## Li5SbO (#216)
PBE0 results
calculated smallest direct gap: 2.041 eV

## ordered Hf0.5Zr0.5Cl4 (#3), ε_biax = +0.5% in the (001) plane
PBE+D3(BJ) results
lattice constant a: 6.224 Å
lattice constant b: 7.431 Å
lattice constant c: 6.313 Å
density: 3.325 g/cm³
mean distance to the nearest neighbour: 2.387 Å
shortest distance from Zr to its first shell of neighbours: 2.323 Å

## NiPdPtFe (#47), ε_biax = -1.2% in the (001) plane
LDA (VWN) results
density of states within about 0.2 eV of the Fermi level: 0.925 states/eV per atom
mean Fermi velocity: 2.852 10⁵ m/s
spin polarisation near the Fermi level: -58.43 %
largest spin moment on one atom: 3.118 μB

## ThB6 (Pm-3m), +0.8% biaxial strain in the (001) plane
DFT (PBEsol) results
remark: without LO-TO splitting
highest zone-center phonon frequency: 1331 cm-1

## ordered Sn0.5Ge0.5S, ultrathin sheet
HSE06@PBE results
calculated band gap: 1.5 eV

## ordered GeSe0.5Te0.5, ultrathin sheet, +2% in-plane uniaxial strain perpendicular to the shortest lattice vector
DFT-LDA results
mean electron effective mass: 0.59 m_e

## modderite (CoAs), ε_biax = -3% in the (001) plane
DFT (PBE) results
lattice constant a: 5.107 Å
lattice constant b: 3.389 Å
lattice constant c: 6.057 Å
density: 8.480 g/cm³
mean distance to the nearest neighbour: 2.304 Å
shortest distance from As to its first shell of neighbours: 2.304 Å
experiment: CoAs (Pnma): a = 5.286, b = 3.488, c = 5.867 Å (diffraction, on the paper's own axes); unstrained CoAs (Pnma): density = 8.22 g/cm³ (300 K)

## CoIrGeSi (#4), uniaxial strain ∥ [001]: +2%
r2SCAN meta-GGA results
calculated band gap: 0.0 eV

## K6TaNbS16 (C2)
HSE06@PBE results
calculated band gap: 1.9 eV

## CuGaW2O8 (P2)
DFT (PBEsol) results
remark: without LO-TO splitting
highest zone-center phonon frequency: 851 cm-1

## WMo3S12, sheet
DFT (PBEsol) results
mean distance to the nearest neighbour: 2.243 Å
height between the outermost atoms: 7.363 Å
lattice constant a: 4.464 Å
lattice constant b: 9.224 Å
mean distance from the S site to its first shell of neighbours: 2.325 Å

## ScTaP2Cl2 (R-3m)
PET-OMat-S (machine-learned potential) results
remark: without LO-TO splitting
highest zone-center phonon frequency: 322 cm-1

## ordered Al0.625Ga0.375N (#81), ε_biax = -3.6% in the (100) plane
PBE+D4 results
energy relative to the unstrained cell: 26.06 meV/atom
mean in-plane stress, positive in tension: -11.31 GPa

## ZnNiCaF6 (#163)
PBE+U results
formation energy: -3.1 eV/atom

## ordered Ga0.5Al0.5N (#156)
DFT (PBEsol) results
volume: 11 Å³/atom

## WNbSSe3 (#156), biaxially strained by +1% in the (0001) plane, cell otherwise fixed
GFN1-xTB (tight binding) results
density of states within about 0.2 eV of the Fermi level: 0.786 states/eV per atom
energy relative to the unstrained cell: 1.605 meV/atom
mean in-plane stress, positive in tension: 1.506 GPa

## Tl2ClBr (P4mm), on the lattice of Cs2ClBr
HSEsol results
calculated smallest direct gap: 3.510 eV

## Al2InN3 (#36), ε_biax = -2% in the (001) plane
PBE0@PBE results
calculated band gap: 4.3 eV

## ordered MoTa0.5Nb0.5O4 (#35)
DFT-LDA results
volume: 11 Å³/atom

## ZrNb3C4 (R-3m), -1% biaxial strain in the (0001) plane
CHGNet 0.3.0 (machine-learned potential) results
energy relative to the unstrained cell: 2.460 meV/atom
mean in-plane stress, positive in tension: -3.418 GPa

## ordered Ga0.5Al0.5Sb (#8)
DFT (PBEsol) results
volume: 29 Å³/atom

## SiSb (P6/mmm)
r2SCAN meta-GGA results
density: 5.501 g/cm³
mean distance to the nearest neighbour: 2.796 Å
lattice constant a: 3.056 Å
lattice constant c: 5.591 Å
mean distance from the Si site to its 8 nearest neighbours: 2.991 Å

## Co4YSrC4 (#22)
DFT (PBEsol) results
formation energy: -0.1 eV/atom

## Si8C7Ge (#156), at a pressure of 1 GPa
rev-vdW-DF2 results
density of states within about 0.4 eV of the Fermi level: 0.108 states/eV per atom